HfNiSi (F-43m), -1.5% isotropic strain within the (001) plane by DFT (PBE) => strain energy per atom 7.068 meV/atom, average in-plane stress (tensile positive) -4.691 GPa
NbCr2Ta3C6 (P3) by SevenNet-0 (machine-learned potential) => bulk modulus K 219 GPa
2H-SiC (P63mc), started as wurtzite by r2SCAN meta-GGA => shear sound speed (polycrystalline) 7.925 km/s, Debye temperature (elastic) 1191 K [experiment: SiC (3C, F-43m): Debye temperature 1200 K; SiC (phase not stated): transverse speed of sound 7.49 km/s]
ZrS2 (P42/nmc) by DFT (PBE) (remark: without LO-TO splitting) => maximum zone-center phonon frequency (no LO-TO splitting) 361 1/cm [experiment: ZrS2 (P-3m1): highest zone-centre phonon 335 cm⁻¹ (Raman at room temperature)]
ordered Ge0.75Si0.25O2 (C2/m) by DFT (PBEsol) (remark: without LO-TO splitting) => maximum zone-center phonon frequency (no LO-TO splitting) 844 1/cm
WMo2C3 (P-6m2), +1% uniaxial strain along [1-100] by r2SCAN meta-GGA => mean atomic volume 10 Å3/atom
PtNi3Si4 (Pm), -1.5% isotropic strain within the (001) plane by DFT (PBEsol) => mean atomic volume 12 Å3/atom
CdZn2S3 (P3m1), +2.4% biaxial strain in the (0001) plane by PBE0 => theoretical minimum direct energy gap 3.091 eV
ordered Hg0.2Zn0.8Se0.8Te0.2 (Imm2), +2.4% isotropic strain within the (001) plane by DFT (PBE) => mean atomic volume 27 Å3/atom
rhombohedral Sb2Se3 by PBE+D3(BJ) => ρ_calc 6.069 g/cm^3, mean NN distance 2.837 Å, unit-cell parameter a 4.028 Å, unit cell dimension c 28.06 Å, average of the 6 shortest interatomic distances from the Sb site 2.891 Å [experiment: Sb2Se3 (Pnma): density 5.81 g/cm³ (300 K); Sb2Se3 (R-3m): a = 4.02 Å (film, 15 nm, RHEED)]
SiO2 (I41/amd) by non-SCC DFTB (tight binding) => energy relative to the C2/c phase 309.5 meV/atom
B2 YAu (Pm-3m) by DFT (PBE) => near-Fermi-level density of states (DOS, window half-width ≈ 0.2 eV) 0.604 states/eV per atom, ⟨v_F⟩ 5.994 10⁵ m/s, G_H 32.66 GPa, Young's modulus (Voigt–Reuss–Hill average) 86.91 GPa, elastic stiffness coefficient c11 127.1 GPa, elastic stiffness coefficient c12 64.62 GPa
BaAg2SnS4 (I222), +0.5% isotropic strain within the (001) plane by PBE0@PBE => theoretical minimum direct energy gap 2.783 eV
PbGe7 (P3m1), +3.6% [1-100] uniaxial strain by GFN1-xTB (tight binding) => near-Fermi-level density of states (DOS, window half-width ≈ 0.2 eV) 0.125 states/eV per atom, strain energy per atom 6.188 meV/atom, tension-positive uniaxial stress 2.188 GPa
rhombohedral Al4C3, (11-20) plane strained biaxially by +4.5%, remaining dimensions unchanged by DFT (PBEsol) => strain energy per atom 52.88 meV/atom, average in-plane stress (tensile positive) 14.90 GPa
TiSn3S4Se4 (P3m1), +2% uniaxial strain along [0001] by PBE+D3(BJ) => unit-cell parameter a 3.674 Å, unit cell dimension c 24.08 Å, ρ_calc 5.003 g/cm^3, mean NN distance 2.600 Å, minimum first-shell coordination distance d_min of Sn 2.583 Å, maximum first-shell bond length around tin 2.686 Å